Computed values

Within HSE06 hybrid DFT, ZnCdO<sub>4</sub> (P2<sub>1</sub>/c) is found to have a calculated smallest direct gap of 3.911 eV.
Within r2SCAN meta-GGA, a freestanding sheet of InSe (+1.6% uniaxial strain along a shortest lattice vector, other dimensions held) is found to have a calculated smallest direct gap of 1.855 eV.
C<sub>46</sub>H<sub>26</sub>Br<sub>6</sub>N<sub>8</sub>O<sub>12</sub> (P-1) (at 3 GPa) was studied in vdW-DF-cx, where its calculated smallest direct gap equals 1.230 eV.
Within DFT (PBEsol), Sr2Y2O2S3 (C2/m) (on the lattice of Sr2Bi2O2S3) is found to have a calculated smallest direct gap of 2.239 eV.
Within HSE06 hybrid DFT, M-Nb<sub>2</sub>O<sub>5</sub> (I4/mmm) (-2% uniaxial strain along [110]) is found to have a calculated smallest direct gap of 3.299 eV, an energy relative to the unstrained cell of 5.435 meV/atom and a uniaxial stress, positive in tension of -6.330 GPa. Experiment gives unstrained Nb2O5 (orthorhombic, Pbam) a band gap of 3.5 eV.
Within rev-vdW-DF2, Mo<sub>3</sub>S<sub>2</sub>Se<sub>4</sub> (Cm) (+1.5% biaxial strain in the (001) plane) is found to have a calculated smallest direct gap of 1.399 eV.
Within DFT-LDA, Hf<sub>2</sub>TeSH<sub>2</sub>Br<sub>2</sub> (Pm) is found to have a calculated smallest direct gap of 1.637 eV.
Within v2-sregTM, calcium ferrite-type CaAl<sub>2</sub>O<sub>4</sub> (Pnma) (+3% biaxial strain in the (001) plane) is found to have a calculated smallest direct gap of 5.187 eV.
MgScAlTe<sub>4</sub> (I-4) was studied in r²SCANh, where its calculated smallest direct gap equals 2.583 eV.
Within r²SCAN+D3(BJ), C<sub>6</sub>H<sub>12</sub>N<sub>3</sub>OP (R3m) (at 8 GPa) is found to have a calculated smallest direct gap of 4.572 eV.
C<sub>6</sub>H<sub>8</sub>N<sub>3</sub>O<sub>5</sub>Re (P-1) (at 6 GPa) was studied in HSE06+D3(BJ), where its calculated smallest direct gap equals 4.195 eV.
Within HSE06 hybrid DFT, Zn<sub>2</sub>Hg<sub>2</sub>SSe<sub>3</sub> (R3m) is found to have a calculated smallest direct gap of 0.685 eV.
Pb2LaTaO6 (R-3) was studied in HSE06 hybrid DFT, where its calculated smallest direct gap equals 3.964 eV, its shear modulus (Hill average) equals 40.09 GPa, its Young's modulus (Hill average) equals 105.6 GPa, its elastic constant C11 equals 154.8 GPa, its elastic constant C12 equals 90.09 GPa and its elastic constant C13 equals 58.67 GPa.
α-N (Pa-3) was studied in evGW@r²SCAN, where its calculated smallest direct gap equals 15.34 eV. Experimentally, N2 (Pa-3) has an optical gap of 8.5 eV (film, 6 K, VUV absorption).
Within HSE06+D3(BJ), Bi2SbGaS6 (R3m) (at 3 GPa) is found to have a calculated smallest direct gap of 0.805 eV and a hole mass (harmonic mean over directions) of 0.284 m_e.
Ta2PdS6 (C2/m) (+3% biaxial strain in the (100) plane, other dimensions held) was studied in HSE06+D3(BJ), where its calculated smallest direct gap equals 1.056 eV, its energy relative to the unstrained cell equals 21.34 meV/atom and its mean in-plane stress, positive in tension equals 5.862 GPa.
Within HSE06 hybrid DFT, ZrTiFe<sub>2</sub>Ir<sub>2</sub>Al<sub>2</sub> (P-4m2) is found to have a calculated smallest direct gap of 1.672 eV.
Within B3LYP, Be<sub>2</sub>Mg<sub>3</sub>Se<sub>2</sub>Te<sub>3</sub> (R3m) (-1% biaxial strain in the (0001) plane) is found to have a calculated smallest direct gap of 2.701 eV.
C<sub>5</sub>FeO<sub>5</sub> (C2/c) (at 0.5 GPa) was studied in DD-PBE0, where its calculated smallest direct gap equals 6.765 eV.
wurtzite InN (P6<sub>3</sub>mc) was studied in B3LYP, where its calculated smallest direct gap equals 0.949 eV. In the lab, InN (P63mc) shows a band gap of 0.7 eV (photoluminescence).
Within evGW0@r²SCAN, CdGa<sub>2</sub>S<sub>2</sub>Se<sub>2</sub> (P1) is found to have a calculated smallest direct gap of 3.143 eV.
InOBr (Pmmn) was studied in rev-vdW-DF2, where its calculated smallest direct gap equals 2.045 eV.
A freestanding sheet of Ge<sub>2</sub>Bi<sub>2</sub>Se<sub>5</sub> was studied in HSE06 hybrid DFT, where its calculated smallest direct gap equals 1.149 eV.
Pb<sub>2</sub>ZnWO<sub>6</sub> (I4/m) (at 3 GPa) was studied in HSE06 hybrid DFT, where its calculated smallest direct gap equals 3.633 eV.